In experiments on RbAlF4 (P4/mbm), the volume is 13.74 Å³/atom (diffraction). At the PBE level, RbAlF4 [I-42m] shows an atomic volume of 21.2 Å³ per atom.

At the r2SCAN level, MoReOs [Amm2] shows an atomic volume of 14.8 Å³ per atom.